{"compound": "(110)-oriented ZnTe surface", "system": "thickness t = 6.4 Å", "method": "r²SCAN+D3(BJ)", "ionization potential [eV]": 5.41, "expt.": "ionisation energy = 5.76 eV ((110) face)"}